{"compound": "NbVO5", "space_group": "Ama2", "method": "r²SCAN+D3(BJ)-ATM", "volume [Å³/atom]": 20}
{"compound": "TiNbGa6", "space_group": "P4/mmm", "method": "r²SCAN+rVV10", "volume [Å³/atom]": 15}
{"compound": "HfSSe", "space_group": "Pmn21", "method": "r²SCAN+D3(BJ)", "volume [Å³/atom]": 24}
{"compound": "Li2PbSSe2", "space_group": "Cmc21", "method": "PET-OMAD-S (machine-learned potential)", "volume [Å³/atom]": 25}
{"compound": "caesium hexafluorobromate (CsBrF6)", "space_group": "R-3m", "method": "PBEsol", "volume [Å³/atom]": 19, "experiment": "CsBrF6 (R-3): volume 17.48 Å³/atom (diffraction)"}
{"compound": "MgTiN2", "space_group": "R-3m", "system": "+3% biaxial strain in the (0001) plane", "method": "HSE06", "volume [Å³/atom]": 10}
{"compound": "ordered AlP0.2Sb0.8", "space_group": "I-4", "method": "r²SCAN", "volume [Å³/atom]": 27}
{"compound": "Pt3Hg2", "space_group": "P-3m1", "method": "SevenNet-l3i5 (machine-learned potential)", "volume [Å³/atom]": 18}
{"compound": "L12 MnPt3", "method": "r²SCAN+rVV10", "volume [Å³/atom]": 15, "experiment": "volume 14.83 Å³/atom (diffraction)"}
{"compound": "BSH", "space_group": "P21/m", "method": "LDA", "volume [Å³/atom]": 12}
{"compound": "ordered In0.6Ga0.4P0.8Sb0.2", "space_group": "R3m", "method": "N12", "volume [Å³/atom]": 25}
{"compound": "MgBi4O8", "space_group": "P-1", "system": "+2% isotropic strain within the (001) plane", "method": "PBEsol", "volume [Å³/atom]": 16}
{"compound": "lead metatantalate (PbTa2O6)", "space_group": "P4/mmm", "system": "+0.75% [001] uniaxial strain", "method": "r²SCAN+rVV10", "volume [Å³/atom]": 14}
{"compound": "ordered Zn0.75Cd0.25S0.5Se0.5", "space_group": "Cm", "method": "PBEsol", "volume [Å³/atom]": 22}
{"compound": "YGe2NbO8", "space_group": "I-4", "method": "r²SCAN", "volume [Å³/atom]": 11}
{"compound": "ZB gallium(III) arsenide", "system": "+3% [001] uniaxial strain", "method": "r²SCAN", "volume [Å³/atom]": 23, "experiment": "unstrained GaAs (F-43m): volume 22.59 Å³/atom (diffraction)"}